Crystal	Symmetry	Case	Method	Remark	Result	experimental value
ordered Mg0.25Zn0.75S	No. 156	neutral S monovacancy (site 1 of 4), 32-atom host supercell, chemical potentials taken from the elemental phases	PBEsol	doubtful: it includes the strain energy of another functional's geometry	formation energy E_f 4.09 eV	-
ordered Sn0.5Ge0.5 (0001) surface	No. 166	7.1 Å thick hydrogen-passivated film	PBEsol	doubtful: the gap is so narrow that the bands may be crossed or inverted	calculated minimum vertical band gap 0.124 eV	-
GeN4Si2	No. 9	substitutional Sb impurity at the Si site (site 1 of 2), 1 of 8 replaced	HSE06+D3(BJ)	-	calculated maximum bandgap in the neighbourhood of the Fermi energy 1.409 eV; calculated HOMO-LUMO energy gap ΔEHL 0.791 eV; total magnetic moment per cell 0.996 Bohr magnetons; maximum spin magnetic moment on a single atom 0.180 Bohr magnetons	-
InN	F-43m	S substituting for N, 25% S	PBE	-	a-axis lattice constant 5.301 Å; average of the 4 shortest interatomic distances from the doping site 2.577 Å; change in average atomic volume 15.52 %	-
NiPtZn2	-	(110) surface slab, thickness ≈ 9 Å, indexed as {101} in the underlying tetragonal cell	PBEsol	-	a-axis lattice constant 4.354 Å; unit cell dimension b 5.489 Å; average nearest-neighbour interatomic distance 2.512 Å; out-of-plane distance between the outermost atoms 6.709 Å	-
AgP2BiSe6	-	neutral P-on-Se antisite (3-fold site) in a sheet, 30-atom cell	r²SCAN	-	workfunction 5.72 eV	-
GeN2OSi (010) surface	No. 9	5.6 Å slab	HSE06@PBE	-	calculated minimum vertical band gap 3.449 eV	-
AlMgO4Sc (11-20) surface	No. 160	8.2 Å slab	revPBE	-	electron affinity (EA) 1.55 eV	-
BaCaO6Sn2	No. 225	-	r²SCAN	-	average electron effective mass 0.22 m_e	-
Cd4MgSe2Te3 (100) surface	No. 119	4.5 Å slab	PBEsol	-	average nearest-neighbour interatomic distance 2.646 Å; height difference between the highest and lowest nuclei in the film 2.986 Å; smallest interatomic separation 2.498 Å	-
AlAs2FeO6	No. 160	-	PBE	-	net magnetization 0.50 μB per atom	-
PdSSe	No. 14	-	PBEsol	doubtful	a-axis lattice constant 7.205 Å	-
SnGe2	P3m1	(11-20) surface, 8.5 Å film, hydrogen-capped	WC	doubtful: it includes the strain energy of another functional's geometry	surface energy referenced to the bulk and molecular H2 0.271 J/m²	-
MoNbSe4	No. 51	free-standing 2D crystal, 3-layer	PBE+D3(BJ)	-	energy of cleavage 0.65 J/m²	-
PdTe2 (10-10) surface	No. 164	7.1 Å slab	PBE	-	workfunction 4.80 eV	-
O2Te	No. 19	-	PBEsol	-	a-axis lattice constant 4.259 Å; unit cell dimension b 4.932 Å; lattice parameter c 8.533 Å; volumetric mass density 5.915 g cm⁻³; average nearest-neighbour interatomic distance 1.901 Å; smallest interatomic separation 1.876 Å	a = 4.343 Å (single crystal, 296 K, single-crystal X-ray diffraction, on the paper's own axes); O2Te (P41212): density = 5.9 g/cm³
ordered ZnS0.5Se0.5	No. 156	neutral S monovacancy (site 1 of 3), cell size N_atoms = 48	PBEsol	-	avg. 1NN radial relaxation around the defect (+ outward, − inward) -0.196 Å; maximum atomic displacement in the host lattice 0.677 Å	-
BaKNaO4Sn	No. 2	-	PBEsol	-	volumetric mass density 4.782 g cm⁻³; average nearest-neighbour interatomic distance 2.256 Å; a-axis lattice constant 6.229 Å; unit cell dimension b 6.848 Å; lattice parameter c 7.370 Å; mean K–neighbor distance (5 nearest neighbors) 2.634 Å	-
HfNTi	No. 31	-	PBEsol	-	density of states N(E) averaged over approximately EF ± 0.2 eV 0.454 states/eV per atom	-
CN2Ti3	No. 15	-	PBEsol	-	formation energy from the elements -1.65 eV/atom	-
Ca2HfTe6Zr	No. 14	-	PBE	doubtful: the gap is so narrow that the bands may be inverted	hole effective mass (harmonic mean over directions) 0.128 m_e	-
N3VW2	No. 38	neutral W monovacancy (site 1 of 2), 30-atom host supercell, chemical potentials taken from the elemental phases	r2SCAN+SOC	doubtful: it includes the strain energy of another functional's geometry	formation energy E_f -2.59 eV	-
hcp Ir (10-10) surface	No. 194	11.9 Å slab	WC	-	density of states N(E) averaged over approximately EF ± 0.2 eV 1.405 states/eV per atom	-
HfO6Sr2Ti	No. 123	-	PBEsol	-	formation energy from the elements -3.29 eV/atom	-